DFT results

intermetallic Co3Pt (Pm-3m), at 15 GPa by PBEsol (remark: without LO-TO splitting) -> highest optical phonon frequency at Γ 261 cm⁻¹
FeSO4F (C2/c) by r2SCAN -> maximum spin magnetic moment on a single atom 4.210 μ_B; vs measured: ordered moment 4.32 μB (for Fe, at 2 K, by neutron diffraction)